| Compound | Symmetry | Theory | Mean atomic volume [Å3/atom] | measured |
|---|---|---|---|---|
| Ag3Zn2 | C2/c | r2SCAN | 15.9 | - |
| ScCm(BO3)2 | R-3 | r2SCAN | 11.4 | - |
| Bi3EuO16V4 | P-4m2 | r2SCAN | 14.2 | - |
| Cl7Co2Cs2 | C2/m | r2SCAN+U+rVV10 | 30.5 | - |
| Cu4Ge2Mg3 | P-62m | r2SCAN | 15.5 | - |
| Y3Ga4Al4 | Immm | r2SCAN | 19.9 | - |
| FeNa2O4Rh | P2/m | r2SCAN+U | 10.7 | - |
| Cm2SiO4(CO3) | P-1 | r2SCAN | 12.2 | - |
| Al5Ca4SnSr | P-6m2 | r2SCAN | 26.2 | - |
| Al9Pt4Sc11 | Cmmm | r2SCAN | 19.0 | - |
| Cu3F12LaRb2 | R-3m | r2SCAN | 14.8 | - |
| Mn2O12Tb5 | C2/m | r2SCAN+U | 12.8 | - |
| Mo2NaO13P3 | P21/c | r2SCAN+U | 13.1 | volume = 12.98 Å³/atom (diffraction) |
| Li3S6TbY2 | C2/m | r2SCAN | 20.5 | - |
| WTcIr2 | Cmcm | r2SCAN | 14.4 | - |
| As4Cu3K2O12 | C2/m | r2SCAN | 14.0 | volume = 13.99 Å³/atom (diffraction) |
| YSc2Ag | P4mm | r2SCAN | 24.7 | - |
| Ti2Co2Ir2ZnAl | P-4m2 | r2SCAN | 13.4 | - |
| CrIrTi2 | Fm-3m | r2SCAN | 14.4 | - |
| Co2MoP4W | P-6m2 | r2SCAN | 13.1 | - |
| Mn4TaW | F-43m | r2SCAN | 13.2 | - |
| Nb5Rh2Ta | P-4m2 | r2SCAN | 17.0 | - |
| AlNi2Zr2 | P4/mbm | r2SCAN | 16.2 | - |
| AgCuF6Mg | P-31c | r2SCAN | 12.7 | - |
| Ni3RhSi4Y2 | P-4m2 | r2SCAN | 15.0 | - |
| Ag6In4Sr | P-6 | r2SCAN | 22.2 | - |
| HfAuIn | F-43m | r2SCAN | 22.1 | - |
| AgIn2La6 | P-62m | r2SCAN | 32.8 | - |
| Li4N6Si2Yb3 | C2/m | r2SCAN | 11.1 | - |
| InPd4Sr2Zn3 | P-4m2 | r2SCAN | 20.4 | - |
| C2SiSnTi4 | P-6m2 | r2SCAN | 13.9 | - |
| BaAg2AuIn | Imm2 | r2SCAN | 25.4 | - |